Simulation summary

Cl<sub>4</sub>FIn<sub>2</sub>Sc (P4/mmm, tetragonal) by r2SCAN+rVV10 => formation energy from the elements -2.05 eV/atom
LaMgNaO<sub>6</sub>Te (R3, rhombohedral) by r²SCAN => formation energy from the elements -2.40 eV/atom
B2 PtSc by GGA-PBE => formation energy from the elements -1.22 eV/atom; vs observed: formation enthalpy -209.6 kJ/mol
Li<sub>2</sub>Na<sub>5</sub>O<sub>16</sub>P<sub>5</sub> (C2/c, monoclinic) by r2SCAN+rVV10 => formation energy from the elements -2.43 eV/atom
Cu<sub>5</sub>SnY (Pnma, orthorhombic) by r²SCAN => formation energy from the elements -0.27 eV/atom
Mg<sub>2</sub>O<sub>4</sub>Ti (R3m, rhombohedral) by r²SCAN => formation energy from the elements -3.11 eV/atom; vs observed: Mg2O4Ti (alloy, Fd-3m): formation enthalpy -2163 kJ/mol (298 K, quoted from thermochemical tables)
BCl<sub>2</sub>H<sub>4</sub>K<sub>3</sub> (I-4m2, tetragonal) by r2SCAN+rVV10 => formation energy from the elements -1.19 eV/atom
Bi<sub>2</sub>HgPb<sub>5</sub> (I4/mmm, tetragonal) by r²SCAN => formation energy from the elements 0.03 eV/atom
Cs<sub>3</sub>Cu<sub>4</sub>Se<sub>4</sub> (Pm, monoclinic) by r2SCAN+rVV10 => formation energy from the elements -0.69 eV/atom
HInS<sub>2</sub> (Pmn2<sub>1</sub>, orthorhombic) by r²SCAN => formation energy from the elements -0.53 eV/atom
Nb<sub>2</sub>Se<sub>6</sub>SrW (P-62m, hexagonal) by r2SCAN+rVV10 => formation energy from the elements -1.17 eV/atom
NO<sub>3</sub>Sr<sub>2</sub>Ta (Immm, orthorhombic) by HSE => formation energy from the elements -2.56 eV/atom